Calculated properties

| crystal | symmetry | system | lab value | method | remark | result |
|---|---|---|---|---|---|---|
| Cu2HgSiSSe3 | Cm | - | - | LC-ωPBE | - | calculated E_g^dir 5.585 eV; optical transition energy (median) 10.23 eV |
| Ta3NbCo8Ga4 | Pm-3m | spins alternating (001) planes | - | GGA-PBEsol | - | net magnetic moment μ 0.00 Bohr magnetons per atom |
| Li2HgSiS3Se | Cc | - | - | r²SCAN | - | volume per atom 21.8 Å^3/atom |
| La4InSnGe4 | P4/m | - | - | PET-OMat-S (machine-learned potential) | - | volume per atom 26.6 Å^3/atom |
| KSnAs | P63mc | -1% biaxial strain in the (10-10) plane | - | GW (G0W0 from PBEsol) | - | calculated E_g^dir 0.538 eV |
| C22H18B2 | P2_1/c | at 2 GPa | C22H18B2 (P21/c) at ambient pressure: volume 9.31 Å³/atom (108 K, diffraction) | rVV10 | - | volume per atom 8.2 Å^3/atom |
| Be3Zn3S4Te2 | P3m1 | +1.5% biaxial strain in the (0001) plane, other dimensions held | - | PET-OMat-S (machine-learned potential) | - | total energy per atom referenced to zero strain 4.210 meV atom⁻¹; direction-averaged in-plane stress σ_ip (positive for tension) 2.177 GPa |
| SbAl7P2As6 | Pm | - | - | PBEsol+D3(BJ) | doubtful: it includes the strain energy of another functional's geometry | enthalpy of formation -0.25 eV/atom |
| Ni7Cu3 | C2/m | - | - | r²SCAN | doubtful: it includes the strain energy of another functional's geometry | enthalpy of formation 0.05 eV/atom |
| V3PdCu | I4mm | +1.5% biaxial strain in the (001) plane | - | r²SCAN | - | volume per atom 13.4 Å^3/atom |
| Fe10SnPb | C2/m | - | - | mBEEF | - | net magnetic moment μ 2.18 Bohr magnetons per atom |
| Rb2MnBr4 | I4/mmm | - | - | r²SCAN | not the ground state | elastic modulus C44 4.93 GPa; maximum atom-resolved spin moment 4.625 Bohr magnetons; VRH Poisson's ratio 0.313; isotropic aggregate V_P 2.850 km s⁻¹; v_t (polycrystal) 1.487 km s⁻¹; elastic Debye temperature θ_D 151.9 K |
| SiTe | Cmc2_1 | started as Cmc21 | SiTe (amorphous): optical gap 1.24 eV (mobility edge to mobility edge transition, pump-probe reflectivity) | HSE | - | calculated bandgap 1.02 eV |
| La2PtBi2 | P6_3/mmc | - | - | SevenNet-l3i5 (machine-learned potential) | - | bulk modulus B_0 66 GPa |
| rock salt ZnTe | - | - | - | WC | - | density of states N(E) averaged over approximately E_F ± 0.2 eV 0.510 states/eV per atom; mean Fermi velocity ⟨v_F⟩ 6.684 10⁵ m/s |
| SrIrRu | Imma | - | - | DFT-LDA | - | density of states N(E) averaged over approximately E_F ± 0.2 eV 1.392 states/eV per atom |